Calculated properties

We ran DFT-HSE06 on rutile-type SiO2 and found that its theoretical band gap is 7.65 eV. As measured, it has an optical gap of 8.75 eV (single crystal, 290 K, optical absorption threshold).
When Cu2AgI4 in P-42m is calculated with PBEsol+D3(BJ), the theoretical band gap is 0.00 eV.